Formula	Space group	Case	Functional	Remark	Result	lab value
MoAu	#59	-	PBEsol	-	mean atomic volume 16.2 Å³ per atom	-
CaWO4	I41/a	-	PBEsol	-	formation energy per atom -2.70 eV per atom	formation enthalpy -1645.2 kJ/mol (scheelite, 298.15 K)
HfZrPd₄	#216	-	vdW-DF	-	mean atomic volume 18.1 Å³ per atom	-
Cs2PbSb2	Ibam	-	vdW-DF-C09	without LO-TO splitting	highest optical phonon frequency at Γ 149 cm-1	-
LaLuCu₂O₂Te₂	#99	-	HSE06	-	B0 75 GPa	-
A15 Nb₃Si	-	ε_biax = +3% in the (001) plane	mBEEF	-	mean atomic volume 16.9 Å³ per atom	unstrained Nb3Si (Pm-3m): volume 18.79 Å³/atom (diffraction)
CoPd₃	#123	-	r²SCAN	-	computed Eg 0.00 eV	-
A15 Cr₃Pt	-	under 3 GPa	r²SCAN	-	frequency of the lowest Γ-point optical mode (negative values denote imaginary frequencies) 83.38 cm-1	-
Nb₂RuCu	#65	-	HSE06	-	mean atomic volume 15.2 Å³ per atom	-
chalcopyrite copper aluminium diselenide	#122	-	HSE06	-	computed smallest valence-to-conduction band gap at the same k-point 2.286 eV	band gap 2.65 eV (chalcopyrite, 110 K)
TaNb₅S₆	#162	ε_biax = +3% in the (0001) plane	PBEsol	-	computed Eg 0.00 eV	-
Na₅LiO₆	#8	-	PBEsol	doubtful	hole conductivity effective mass (directional harmonic mean) 3.980 mₑ	-
LuScB2O6	R-3	-	CAM-B3LYP	-	computed smallest valence-to-conduction band gap at the same k-point 9.959 eV	-
AuBiOSe	#67	-	LDA	-	computed Eg 0.00 eV	-
MgSeO4	I-4	-	PBEsol	-	me* 0.71 mₑ	-
V₆Pd₂CuAu	#38	-	vdW-DF2	-	formation energy per atom -0.11 eV per atom	-
NbMoSe3Te	P3m1	-	r2SCAN+rVV10	-	frequency of the lowest Γ-point optical mode (negative values denote imaginary frequencies) 22.43 cm-1	-
Sn2Ge9Si	P3m1	-	HSE06	-	computed Eg 0.00 eV	-
Mg₄Pt₂SnGe	#187	-	PET-MAD-S 1.6 (machine-learned potential)	-	frequency of the lowest Γ-point optical mode (negative values denote imaginary frequencies) 59.72 cm-1	-
CaBeAsH	#156	-	PBEsol+D3(BJ)	-	mean atomic volume 13.5 Å³ per atom	-
Mg2TaN3	C2/c	-	HSE06	-	computed Eg 2.69 eV	-
NaBrF2	P63/mmc	at 4 GPa	HSE06	-	frequency of the lowest Γ-point optical mode (negative values denote imaginary frequencies) -50.97 cm-1	-
Mg₆IrRh₂	#164	-	PBEsol	-	mean atomic volume 16.4 Å³ per atom	-
MnCoNi₁₀	#12	-	optB86b-vdW	-	net magnetization 0.91 μ_B/atom	-